With HSE06, we obtain for C₆H₆NO₆P in P2₁ a theoretical minimum direct energy gap of 3.75 eV and a theoretical E_g (with SOC) of 3.75 eV.
With HSE06, we obtain for Fr₂MnTe₂ in Ibam a theoretical minimum direct energy gap of 2.90 eV and a theoretical E_g (with SOC) of 2.58 eV.
Calculations on Cs3Na3MnCl8 in R-3m with r²SCAN+U+rVV10 yield a theoretical minimum direct energy gap of 4.12 eV.
With HSE06, we obtain for Fr₂KSbI₆ in Fm3̄m a theoretical minimum direct energy gap of 2.99 eV, a theoretical E_g (with SOC) of 2.76 eV and a theoretical spin-orbit-corrected direct band-gap energy of 2.76 eV.
Calculations on Ba₇Cu₃H₁₇ in P31c with HSE06 yield a theoretical minimum direct energy gap of 2.54 eV and a theoretical E_g (with SOC) of 2.43 eV.
Calculations on HfP₂Se₆ in Fdd2 with r²SCAN+rVV10 yield a theoretical minimum direct energy gap of 2.09 eV and a theoretical E_g (with SOC) of 2.00 eV.
With HSE06, we obtain for TcBr₄ in P2/c a theoretical minimum direct energy gap of 2.26 eV.
Calculations on SrGaO(BO₃) in Pccn with HSE06 yield a theoretical minimum direct energy gap of 5.73 eV and a theoretical E_g (with SOC) of 5.73 eV.
Calculations on SrAu2SnS4 in I222 with HSE06 yield a theoretical minimum direct energy gap of 2.04 eV, a theoretical E_g (with SOC) of 1.49 eV and a theoretical spin-orbit-corrected direct band-gap energy of 1.99 eV.
Calculations on C₁₄H₁₉N₇ in P1̄ with r²SCAN+rVV10 yield a theoretical minimum direct energy gap of 4.50 eV.
Calculations on Na₂Bi₄O₇ in C2/c with r2SCAN yield a theoretical minimum direct energy gap of 3.11 eV and a theoretical E_g (with SOC) of 3.10 eV.
Calculations on Cs₃U₂O₆(PO₄) in C2/c with HSE06 yield a theoretical minimum direct energy gap of 4.29 eV, a theoretical E_g (with SOC) of 3.71 eV and a theoretical spin-orbit-corrected direct band-gap energy of 3.71 eV.
Calculations on Y2FeAlO6 in P21/c with r²SCAN+U yield a theoretical minimum direct energy gap of 2.77 eV.
Calculations on Cu₂CoGeSe₄ in Pmn2₁ with HSE06 yield a theoretical minimum direct energy gap of 1.39 eV.
Calculations on Li₅InO₄ in P2/m with r2SCAN yield a theoretical minimum direct energy gap of 4.19 eV.
With GW (G0W0@r²SCAN), we obtain for cubic perovskite KMnF₃ in Pm3̄m a theoretical minimum direct energy gap of 6.41 eV, a theoretical E_g (with SOC) of 6.39 eV, a quasiparticle residue at the top of the valence band of 0.76 and a quasiparticle residue at the bottom of the conduction band of 0.88.
With r²SCAN+rVV10, we obtain for Hg3HfS2Cl6 in P21/c a theoretical minimum direct energy gap of 3.27 eV and a theoretical E_g (with SOC) of 3.22 eV.
Calculations on SrFeO₃ in C2/m with HSE06 yield a theoretical minimum direct energy gap of 3.82 eV.
In the lab, Kr (Fm-3m) shows a band gap of 11.7 eV (solid, from Wannier series limit, n=2 and 3 lines, optical exciton series) and a band gap of 11.6 eV (exciton series limit in absorption and reflection). Calculations on face-centered cubic Kr with HSE06 yield a theoretical minimum direct energy gap of 8.69 eV, a theoretical E_g (with SOC) of 8.44 eV and a theoretical spin-orbit-corrected direct band-gap energy of 8.44 eV.
With GW (G0W0@r²SCAN), we obtain for SrC₂O₄·H₂O in P1̄ a theoretical minimum direct energy gap of 7.49 eV, a quasiparticle residue at the top of the valence band of 0.81, a quasiparticle residue at the bottom of the conduction band of 0.83, a theoretical E_g (with SOC) of 7.49 eV and a theoretical spin-orbit-corrected direct band-gap energy of 7.49 eV.
Calculations on HgZn₃Te₄ in Pmn2₁ with HSE06 yield a theoretical minimum direct energy gap of 1.65 eV, a theoretical E_g (with SOC) of 1.35 eV and a theoretical spin-orbit-corrected direct band-gap energy of 1.35 eV.
With HSE06, we obtain for Cs₂NpSe₂Br₂ in I4/mmm a theoretical minimum direct energy gap of 1.24 eV.
With HSE06, we obtain for Cs₂GaVBr₆ in Fm3̄m a theoretical minimum direct energy gap of 1.73 eV.
With HSE06, we obtain for KGaPaBr₆ in P3̄1c a theoretical minimum direct energy gap of 3.39 eV.
With r²SCAN+U, we obtain for MgFeO(BO₃) in Pnma a theoretical minimum direct energy gap of 2.42 eV.
With HSE06, we obtain for FeSn₃Se in Pm3̄m a theoretical minimum direct energy gap of 1.37 eV, a theoretical E_g (with SOC) of 0.81 eV and a theoretical spin-orbit-corrected direct band-gap energy of 1.39 eV.
With HSE06, we obtain for ScAlO₃ perovskite in Pnma a theoretical minimum direct energy gap of 6.74 eV and a theoretical E_g (with SOC) of 6.57 eV.
With HSE06, we obtain for Pb₂MnSnBr₈ in P2/m a theoretical minimum direct energy gap of 3.14 eV and a theoretical E_g (with SOC) of 2.63 eV.
Calculations on KTl₂SbBr₆ in R3 with HSE06 yield a theoretical minimum direct energy gap of 3.50 eV, a theoretical E_g (with SOC) of 3.31 eV and a theoretical spin-orbit-corrected direct band-gap energy of 3.31 eV.
With HSE06, we obtain for CoFeCl₄ in P4̄2c a theoretical minimum direct energy gap of 3.64 eV.
With HSE06, we obtain for Hf2ON2 in P1 a theoretical minimum direct energy gap of 3.17 eV, a theoretical E_g (with SOC) of 3.13 eV and a theoretical spin-orbit-corrected direct band-gap energy of 3.17 eV.
Calculations on CsScP₂Se₂S₅ in C2 with r²SCAN+rVV10 yield a theoretical minimum direct energy gap of 1.96 eV.